Computed values

At the MN12-SX level, rhombohedral InGa6P5As2 [R3m] shows a calculated energy band gap of 1.1 eV.
According to RS-DDH, InTaO4 [C2/m] (+1.5% uniaxial strain along [010], other dimensions held) has a calculated energy band gap of 5.9 eV.
According to r2SCAN, trigonal Sc2YAlN4 [P3m1] (on the lattice of Sc2InAlN4) has a calculated energy band gap of 2.9 eV.
According to HSE06, hexagonal ScAgO2 [P63/mmc] (at 16 GPa) has a calculated energy band gap of 3.6 eV. When ScAgO2 (R-3m) at ambient pressure is measured, the optical gap is 3.8 eV (powder, diffuse reflectance).